DFT results

Task: estimate the DFT (PBEsol) result for GdNi in Cmcm.
Answer: local spin moment on Gd 6.96 μB and local spin moment on Ni 0.03 μB
Experimentally, it has an ordered moment of 0.12 μB (for Ni, roughly, spin and orbital parts together, opposite to the Gd moments, at 25 K, by x-ray magnetic circular dichroism, on a polycrystal).

Q: What does r2SCAN meta-GGA give for CdGe₂Na₂S₆ in Cc?
A: The a-axis length is 7.338 Å, the b-axis length is 12.692 Å, the unit-cell parameter c is 11.657 Å and the ∠(a, c) is 98.74 deg.

Q: What does DFT-LDA give for orthorhombic C₃Cr₇?
A: The net magnetization is 0.0 Bohr magnetons per atom.

Task: estimate the HSE06 hybrid DFT result for CrF2 in P21/c.
Answer: average volume per atom 13 Å³/atom
In experiments on CrF2 (P21/c), the volume is 12.96 Å³/atom (diffraction).

Q: What does LAK give for AlB2-type B₂Cr in P6/mmm?
A: The orientation-averaged shear modulus G is 214 GPa, the isotropic Young's modulus is 496 GPa, the Poisson's ratio of a randomly oriented polycrystal is 0.158, the C11 is 646 GPa, the C12 is 109 GPa and the C13 is 80.2 GPa.
Experiment gives it a shear modulus of 175 GPa (single crystal, 300 K, rectangular parallelepiped resonance), a Young's modulus of 540 GPa, a Poisson's ratio of 0.207 (300 K, Hill average of measured elastic constants), a C11 of 583.7 GPa (single crystal, 300 K, rectangular parallelepiped resonance), a C12 of 117.3 GPa (single crystal, 300 K, rectangular parallelepiped resonance) and a C13 of 119.7 GPa (single crystal, 300 K, rectangular parallelepiped resonance).

Task: estimate the PBE0 result for B2 HfCo in Pm-3m.
Answer: net magnetization 0.5 Bohr magnetons per atom

Task: estimate the HSE06 hybrid DFT result for GaP (at the r²SCAN equilibrium geometry) (remark: on the structure from r²SCAN).
Answer: clamped-ion dielectric permittivity ε(∞) 8.88
Experiment gives it an electronic permittivity of 9.04 (zincblende).

Task: estimate the r²SCAN+D4 result for Dy₄GaS₉Sb in Aea2.
Answer: a-axis length 13.443 Å, b-axis length 13.779 Å and unit-cell parameter c 14.013 Å
Experiment gives it a = 13.476, b = 13.81, c = 14.011 Å (293 K, diffraction, on the paper's own axes).

Q: What does rVV10 give for monoclinic ClKO₃?
A: The calculated energy gap is 5.1 eV.
Experiment gives ClKO3 (P21/m) a band gap of 8.0 eV (reflection and photoemission yield spectra).

Task: estimate the OFR2 result for tetragonal Ni₃P.
Answer: average volume per atom 11 Å³/atom
In the lab, it shows a volume of 10.98 Å³/atom (diffraction).

Q: What does DD-r²SCANH with spin-orbit coupling give for Na2Ta4O11 in R-3c (on the r2SCAN structure)?
A: The calculated energy gap is 5.6 eV.
When it is measured, the band gap is 4.3 eV (powder).

Q: What does revPBE give for TlHgCl3 in Pnma (remark: it relaxed far from the starting structure)?
A: The formation energy is -0.8 eV/atom.